crystal, symmetry, system, functional, remark, largest spin moment on one atom [μB], experiment
NiVO4, C2/c, "(110) surface, 9.0 Å film", HSE06, -, 1.752, -
tetragonal FeNiPd, "I4mm, No. 107", "(100) surface plane, 3.9 Å slab", PBEsol, doubtful: the result may have an error that comes from the set-up or the analysis, 2.959, -
perovskite lanthanum vanadite, "Pnma, No. 62", -, CAM-B3LYP, not the ground state, 1.641, "ordered moment 1.3 μB (for V, roughly, by neutron scattering)"
tetragonal Co2PrSi2, "I4/mmm, No. 139", "(100) surface plane, 5.8 Å slab", PBEsol, -, 2.181, -
VO3, C2/m, -, TASK, -, 0.838, -
theta-alumina, -, "W substitutional on Al (W_Al) (4-fold site), on 1 of 12 sublattice sites", r²SCAN, doubtful: two programs disagree under PBEsol, 1.506, -
orthorhombic CNaNpO5, "Pmn21, No. 31", "(100) surface plane, 4.9 Å slab", BEEF-vdW, -, 2.116, -
orthorhombic Ni5Pd2Pt, "Pmm2, No. 25", "neutral Ni-site vacancy (V_Ni) (site 5 of 5), cell size N_atoms = 32", r²SCAN, -, 0.995, -